## Cu2SiO3 (space group Cmc21, #36), +0.8% (100) biaxial strain
rVV10 results
cell length a: 9.264 Å
b lattice parameter: 6.451 Å
unit cell dimension c: 5.363 Å
theoretical density: 4.211 g/cm³
average nearest-neighbor distance: 1.733 Å
minimum first-shell coordination distance d_min of Cu: 1.906 Å

## RbSrCO3F (space group P-6m2, #187)
DFT (LDA) results
volume per atom: 15.5 Å^3/atom
measured: volume 16.65 Å³/atom (293 K, diffraction)